Compound & Space group & Theory & Remark & Calculated E_gap [eV] & experiment \\
\hline
Sm2Tc2O6N & I41md & r²SCAN & 4f levels left out & 0.00 & - \\
Na₂Cd₄S₅ (sodium cadmium sulfide) & R3m, rhombohedral & r2SCANh & - & 1.87 & - \\
BiB₃O₆ & C2, monoclinic & an optimally tuned hybrid with spin-orbit coupling & - & 5.83 & band gap = 4.55 eV (single crystal) \\
Mo-Os-Ir compound MoOs₂Ir & Cmcm, orthorhombic & GGA-PBE & - & 0.00 & - \\
In₂HfCl₆ (indium hafnium chloride) & Fm3̄m, cubic & HSE & - & 4.11 & - \\
LiNbO3-type ZnTiO₃ & R3c, rhombohedral & GGA-PBE & - & 2.94 & ZnTiO3 (R-3): band gap = 3.1 eV \\
UCo₄B₄ (uranium cobalt boride) & P4₂/nmc, tetragonal & GGA-PBE & - & 0.00 & - \\
CsFe₂O₃F & P6₃22, hexagonal & GGA-PBE & - & 1.44 & - \\
beta-Ca₃N₂ & - & DD-RSH-CAM & - & 2.05 & Ca3N2 (α, anti-bixbyite, Ia-3): band gap = 1.55 eV \\
RaThBr₆ (radium thorium bromide) & R3̄, rhombohedral & HSE06 with spin-orbit coupling & - & 4.82 & - \\
MnPdBi & F-43m & r²SCAN & - & 0.00 & - \\
ScSeBr & P3m1 & HSE & - & 3.10 & - \\
CuGaSe₂ (copper gallium selenide) & Pmc2₁, orthorhombic & HSE & - & 1.08 & CuGaSe2 (chalcopyrite, I-42d): band gap = 1.67 eV \\
NaOH·H₂O & P2₁, monoclinic & HSE06+D3 & - & 6.15 & - \\
LiSrLa₂AsS₃ & Pmn2₁, orthorhombic & HSE & - & 0.94 & - \\
BaIr₂P₂ (barium iridium phosphide) & P4/nmm, tetragonal & r²SCAN & - & 0.00 & - \\
Cs₂RbK(O₂)₂ & C2, monoclinic & r²SCAN & - & 2.47 & - \\
Cs2S2O7 & C2 & DD-r2SCANH with spin-orbit coupling & - & 9.94 & - \\
Pb2O(TeO3) & C2/m & DD-r2SCANH with spin-orbit coupling & - & 3.88 & - \\
CsCu₂I₂Br & Cmcm, orthorhombic & HSE & - & 3.47 & - \\
KDy2NiO5 & C2/m & r²SCAN & 4f levels left out & 0.00 & - \\
RbLiO (rubidium lithium oxide) & Pnma, orthorhombic & HSE & - & 3.96 & - \\
BaGa₂As₂ (barium gallium arsenide) & P2₁/c, monoclinic & HSE & - & 1.73 & - \\
V₄Ir₂CN & P3̄m1, trigonal & r²SCAN & - & 0.00 & - \\
LaMnAsO₆ & P312, trigonal & HSE & - & 4.41 & - \\
tetragonal WO₃ & P4/ncc, tetragonal & HSE & - & 2.40 & WO3 (P21/c): band gap = 2.6 eV (bulk) \\
NaCuV2O6 & C2/c & r²SCAN & - & 0.95 & - \\
scheelite-type GdVO₄ & - & r2SCAN+U & - & 3.30 & - \\
CuSi₄P₃ & Pmm2, orthorhombic & HSE & - & 0.22 & - \\
LiInGeSe₄ & I4̄, tetragonal & HSE & - & 2.86 & - \\
Ag₂AuGaF₆ (silver gold gallium fluoride) & P2₁/c, monoclinic & HSE & - & 2.73 & - \\
Hg2CdO2(SeO4) & P-1 & HSE & - & 2.68 & - \\